First-principles data

Crystal & Symmetry & System & Theory & Volume per atom [Å^3/atom] & experiment \\
\hline
rock-salt tin selenide & Fm$\bar{3}$m, #225 & -1% biaxial strain parallel to (001) & PET-OMat-S (machine-learned potential) & 27 & unstrained SnSe (Fm-3m): volume = 27.27 Å³/atom (diffraction) \\
VAlO$_3$ & R3c, #161 & ISPIN = 1 & PBE & 9 & - \\
Ba$_3$C & P6$_3$/mcm, #193 & - & PBE+D3(BJ) & 45 & - \\
SnZrO3 & Pm-3m & - & PBE & 15 & - \\